DFT results

PBE gives Ga1 N2 Y1 [P-4m2] (-0.75% uniaxial strain along [001]) a hole mass (harmonic mean over directions) of 1.480 m_e, an energy relative to the unstrained cell of 0.201 meV/atom and a uniaxial stress, positive in tension of -0.545 GPa. r²SCAN predicts that Hf1 O6 Sr2 Ti1 [Amm2] (-2.4% biaxial strain in the (010) plane) (remark: doubtful) has an electron effective mass of 1.47 m_e. In experiments on Ag1 I2 Tl1 (I4/mcm), the volume is 33.30 Å³/atom (diffraction). LDA predicts that Ag1 I2 Tl1 [P4/mmm] has a volume of 29 Å³/atom. rev-vdW-DF2 gives AsTe [Fm-3m] (+1% biaxial strain in the (001) plane, other dimensions held) (remark: without LO-TO splitting) a highest zone-center phonon of 129 cm-1. HSE06@PBE predicts that Hf1 S8 Zr3 [P-4m2] has a calculated smallest direct gap of 1.944 eV. EAM (force field) gives hcp silver [P6_3/mmc] (+2.4% biaxial strain in the (10-10) plane, other dimensions held) an energy relative to the unstrained cell of 12.83 meV/atom and a mean in-plane stress, positive in tension of 4.767 GPa. PET-OMat-S (machine-learned potential) predicts that Bi2 Th1 [P4/nmm] (at 4 GPa) has a lowest optical phonon at the zone centre (negative if imaginary) of 40.97 cm⁻¹. PBE predicts that Mg1 S3 Se2 Sn4 [Cm] has a volume of 25 Å³/atom. optB88-vdW gives Hg2 Se1 Te6 Zn5 [Imm2] a formation energy of -0.4 eV/atom. PBEsol gives SnPbSi6 [R3m] an elastic constant C44 of 35.72 GPa, a Poisson's ratio (Hill average) of 0.266, a longitudinal speed of sound in a polycrystal of 5.346 km/s, a transverse speed of sound in a polycrystal of 3.018 km/s and an elastic Debye temperature of 348.4 K. PBEsol predicts that Cu2 In1 O4 Sc1 [C2/m] (+3% biaxial strain in the (010) plane) has an electron effective mass of 0.48 m_e. PET-OMat-S (machine-learned potential) predicts that Fe4 Ni3 Pt1 [I4/mmm] has a shear modulus (Hill average) of 91.81 GPa, a Young's modulus (Hill average) of 233.6 GPa, an elastic constant C11 of 325.8 GPa, an elastic constant C12 of 29.75 GPa, an elastic constant C13 of 135.6 GPa and an elastic constant C33 of 299.8 GPa. PBEsol gives Ge1 Ir2 Si1 [Pmn2_1] a lattice constant a of 3.359 Å, a lattice constant b of 5.582 Å, a lattice constant c of 6.277 Å, a density of 13.69 g/cm³, a mean distance to the nearest neighbour of 2.450 Å and a shortest distance from Ge to its first shell of neighbours of 2.473 Å. PBEsol predicts that HgZnTe2 [R3m] (+2% biaxial strain in the (0001) plane) has a lowest optical phonon at the zone centre (negative if imaginary) of 27.90 cm⁻¹. MACE-MPA-0+D3(BJ) (machine-learned potential) gives S3 Sb4 Te3 [R3m] a bulk modulus of 36 GPa. PBEsol gives In1 N1 Pr3 [Pm-3m] (-1.6% biaxial strain in the (001) plane) a density of states within about 0.2 eV of the Fermi level of 4.694 states/eV per atom, a spin polarisation near the Fermi level of 86.88 %, a largest spin moment on one atom of 1.978 μB, an energy relative to the unstrained cell of 4.261 meV/atom and a mean in-plane stress, positive in tension of -2.493 GPa. PET-OMAD-S (machine-learned potential) gives Nb1 P2 Ta1 [Pmm2] (-3% biaxial strain in the (001) plane) a volume of 15 Å³/atom. PBE predicts that Ga1 In1 N3 Sc1 [C2/c] has a bulk modulus of 181 GPa. r²SCAN predicts that Si1 Sn1 [Cm] has a calculated band gap of 0.1 eV. Stillinger-Weber (force field) gives Cd5 Se1 Te4 [Imm2] a bulk modulus of 44 GPa. PBEsol gives Ge2 La1 Ni2 [I4/mmm] a density of states within about 0.2 eV of the Fermi level of 0.783 states/eV per atom. LDA gives SnSi2Ge3 [I-4m2] (+0.75% biaxial strain in the (001) plane) a volume of 23 Å³/atom. rev-vdW-DF2 predicts that CdCl2-type manganese(II) chloride (remark: not the ground state) has a largest spin moment on one atom of 4.435 μB. PET-MAD-S 1.6 (machine-learned potential) predicts that In2GaSbAs2 [P3m1] has a formation energy of -0.3 eV/atom.